With BLYP, we obtain for TaMoN2 (space group P-6m2) (at 2 GPa) a cell volume per atom of 10.9 A^3/atom.
Calculations on Ta<sub>2</sub>S<sub>5</sub> (space group I4/mmm) (at a pressure of 3 GPa) with DFT (r2SCAN) yield a cell volume per atom of 32.2 A^3/atom.
Calculations on rutile niobium dioxide with DFT-PBEsol yield a cell volume per atom of 11.6 A^3/atom. Measurements on NbO2 (I41/a) find a volume of 11.69 Å³/atom (diffraction).
With DFT-PBE, we obtain for CaSnSe<sub>2</sub> (space group R-3m) (biaxially strained by +2.25% in the (11-20) plane) a cell volume per atom of 28.5 A^3/atom.
With DFT-PBE, we obtain for lanthanum gallate (LaGaO<sub>3</sub>) (space group I4/mcm) a cell volume per atom of 12.2 A^3/atom. Experimentally, LaGaO3 (Pnma) has a volume of 11.74 Å³/atom (diffraction).
With DFT-PBEsol, we obtain for CsCaH3 (space group Pm-3m) a cell volume per atom of 18.7 A^3/atom.
Calculations on Ti<sub>8</sub>CN<sub>7</sub> (space group Cmmm) (biaxially strained by +3% in the (001) plane) with GFN1-xTB (tight binding) yield a cell volume per atom of 9.6 A^3/atom.
Calculations on ordered Ga<sub>0.75</sub>Al<sub>0.25</sub>P<sub>0.5</sub>As<sub>0.5</sub> (space group Pmm2) (+1% [001] uniaxial strain) with PET-OMat-S (machine-learned potential) yield a cell volume per atom of 22.3 A^3/atom.
Calculations on D019 Ti<sub>3</sub>In with MACE-MPA-0 (machine-learned potential) yield a cell volume per atom of 18.1 A^3/atom.
With SCAN, we obtain for monoclinic potassium hexachlorostannate a cell volume per atom of 28.0 A^3/atom. Experiment gives K2SnCl6 (P4/mnc) a volume of 27.61 Å³/atom (diffraction).
Calculations on BiSb<sub>3</sub>Se<sub>3</sub>Te<sub>3</sub> (space group R3m) (at a pressure of 1.5 GPa) with rev-vdW-DF2 yield a cell volume per atom of 29.2 A^3/atom.
Calculations on Ca<sub>2</sub>SbCl (space group P3m1) with DFT (LDA) yield a cell volume per atom of 31.8 A^3/atom.
With PET-OMat-S (machine-learned potential), we obtain for MnGa (space group Pm-3m) a cell volume per atom of 13.4 A^3/atom.
Calculations on cubic Laves phase LaNi<sub>2</sub> (biaxially strained by +1.5% in the (111) plane) with DFT-PBE yield a cell volume per atom of 17.0 A^3/atom. In the lab, unstrained LaNi2 (Fd-3m) shows a volume of 16.29 Å³/atom (diffraction).
Calculations on Cs<sub>4</sub>GaTaCl<sub>12</sub> (space group R-3m) with SevenNet-0 (machine-learned potential) yield a cell volume per atom of 35.3 A^3/atom.
With DFT-PBEsol, we obtain for Cs<sub>2</sub>AuAsI<sub>6</sub> (space group Fm-3m) a cell volume per atom of 38.2 A^3/atom.
With DFT-PBEsol, we obtain for ordered Si<sub>0.5</sub>Ge<sub>0.5</sub>O<sub>2</sub> (space group P2<sub>1</sub>) a cell volume per atom of 15.6 A^3/atom.
Calculations on MgCd<sub>2</sub>Zn<sub>3</sub>O<sub>6</sub> (space group Cm) (+1.5% [001] uniaxial strain) with MACE-MPA-0 (machine-learned potential) yield a cell volume per atom of 13.8 A^3/atom.
Calculations on AuO<sub>2</sub>F<sub>6</sub> (space group P-1) (-1% [100] uniaxial strain) with rev-vdW-DF2 yield a cell volume per atom of 12.9 A^3/atom. As measured, unstrained AuO2F6 (P-1) has a volume of 13.27 Å³/atom (diffraction).
Calculations on LiNbTeO<sub>6</sub> (space group R3) with PET-OMat-S (machine-learned potential) yield a cell volume per atom of 11.9 A^3/atom.
Calculations on ordered WTiS<sub>3.5</sub>Se<sub>0.5</sub> (space group Cm) with rev-vdW-DF2 yield a cell volume per atom of 18.8 A^3/atom.
Calculations on Sr<sub>2</sub>SnPbO<sub>6</sub> (space group Pmm2) with SevenNet-0 (machine-learned potential) yield a cell volume per atom of 15.0 A^3/atom.
With DFT-PBE, we obtain for InGaO<sub>3</sub> (space group Pm-3m) a cell volume per atom of 11.4 A^3/atom. When InGaO3 (P63/mmc) is measured, the volume is 11.42 Å³/atom (diffraction).
Calculations on Na2MgC2O6 (space group R-3) with DFT (LDA) yield a cell volume per atom of 10.0 A^3/atom. In the lab, it shows a volume of 10.54 Å³/atom (diffraction).
With DFT (LDA), we obtain for ZrSnS4 (space group P3m1) a cell volume per atom of 21.4 A^3/atom.
Calculations on ordered Sn<sub>0.5</sub>Ge<sub>0.5</sub> (space group F-43m) with TPSS yield a cell volume per atom of 29.6 A^3/atom.
Calculations on InAlO<sub>3</sub> (space group R3) with SevenNet-l3i5 (machine-learned potential) yield a cell volume per atom of 11.6 A^3/atom.
With PBE+U, we obtain for BaFe<sub>2</sub>N<sub>2</sub>O<sub>8</sub> (space group P1) a cell volume per atom of 11.5 A^3/atom.
Calculations on RbTe<sub>2</sub>Se<sub>6</sub> (space group R-3m) with DFT-PBEsol yield a cell volume per atom of 33.8 A^3/atom.
With DFT-PBEsol, we obtain for Fe2Pt3Ni3 (space group P4mm) (+2% biaxial strain in the (001) plane) a cell volume per atom of 12.7 A^3/atom.
With DFT-PBEsol, we obtain for tantalum dioxychloride (TaO<sub>2</sub>Cl) (space group P4/mmm) a cell volume per atom of 18.4 A^3/atom.
With PET-OMAD-S (machine-learned potential), we obtain for Cs<sub>2</sub>PbSnI<sub>6</sub> (space group P4/mmm) a cell volume per atom of 47.4 A^3/atom.